Simulation summary

EuAg2Zn2 [I4/mmm] by r²SCAN -> volume 20.6 Å³ per atom
L21 TiPd2Sn by r2SCAN-L -> volume 16.8 Å³ per atom
ordered YTe0.5Se0.5 [No. 160], -0.75% uniaxial deformation along [11-20] by HSE12s -> volume 26.2 Å³ per atom
NaLuAs2O6 [R3] by r²SCAN -> volume 13.4 Å³ per atom
half-Heusler HfIrSb [No. 216] by HSE -> volume 20.7 Å³ per atom
Ag2HgSnS3Se [No. 8], -2% uniaxial deformation along [010] by r²SCAN -> volume 25.3 Å³ per atom
InMnSn [No. 129] by HSE12s -> volume 24.1 Å³ per atom
BaPdO3 [P63/mmc] by r²SCAN -> volume 14.8 Å³ per atom
AlSnCu [Ima2] by optB86b-vdW -> volume 17.7 Å³ per atom
MgZnSSe [No. 25], at p = 1 GPa by r²SCAN -> volume 22.3 Å³ per atom
CaFe2HfO6 [No. 146] by r²SCAN (remark: not the ground state) -> volume 11.6 Å³ per atom
BeCd3Te3Se [No. 160] by r²SCAN -> volume 30.1 Å³ per atom
Cu4TiTe2S2 [No. 42] by HSE -> volume 21.0 Å³ per atom
Hf2ZnCd [P4/mmm] by r²SCAN -> volume 19.2 Å³ per atom
NiCuTe [No. 216] by MACE-MPA-0 (machine-learned potential) -> volume 16.7 Å³ per atom
Ta2Nb3Ge [R-3m] by HSE -> volume 17.7 Å³ per atom
RuPd2NiGe2 [No. 115], +1.5% uniaxial deformation along [001] by r²SCAN -> volume 14.4 Å³ per atom
NiPd3In4 [No. 229] by GGA-PBEsol -> volume 16.7 Å³ per atom
CsTlIn2Br4 [No. 10] by BLYP -> volume 44.5 Å³ per atom
ordered Ba0.75Sr0.25O [No. 65] by optPBE-vdW -> volume 20.7 Å³ per atom
B1 ZnS by DFT-LDA -> volume 15.3 Å³ per atom; vs measured: ZnS (16-layer polytype, P63mc): volume = 19.78 Å³/atom (diffraction)
La2CoSn [No. 160] by GGA-PBEsol -> volume 23.9 Å³ per atom
CsTiO6Cl [No. 149], under biaxial strain of -1.2% in the (0001) plane by DFT-LDA -> volume 14.4 Å³ per atom
Bi2OS2 [No. 129] by rVV10 -> volume 22.8 Å³ per atom